Simulation summary

At the r2SCAN meta-GGA level, RbKNaRhH6 (P3m1) shows an a of 5.944 Å, a c-axis lattice parameter of 5.604 Å, a ρ of 2.484 g/cm3 and an average nearest-neighbour interatomic distance of 1.961 Å. At the PET-MAD-S 1.6 (machine-learned potential) level, CaMg5Sb4 (P-3m1) shows an E_form of -0.7 eV atom⁻¹. According to rVV10, tungsten(VI) oxytetrafluoride (WOF4) (I4) (remark: without LO-TO splitting) has a highest-frequency Γ mode without LO–TO splitting of 852 cm⁻¹. According to DFT (PBEsol), VRh (P4/mmm) has a V/N of 13 Å3/atom. In the lab, it shows a volume of 13.58 Å³/atom (diffraction). According to DFT (PBEsol), ditantalum pentoxide (Ta2O5) (Pmmn) (-3% biaxial strain parallel to (001)) has a wavenumber of the lowest-lying optical phonon at the Brillouin zone centre (negative if imaginary) of 17.42 cm⁻¹. At the HSE06 hybrid DFT level, MgMoRu2 (P4/mmm) (remark: doubtful: it includes the strain energy of another functional's geometry) shows an E_form of -0.1 eV atom⁻¹. At the GLLB-SC level, HgZn3S2Se2 (Pm) shows a directionally averaged hole effective mass (harmonic mean) of 0.337 m0. According to DFT (PBEsol), V2GeC (P6_3/mmc) has a density of states N(E) averaged over approximately EF ± 0.2 eV of 0.658 states/eV per atom.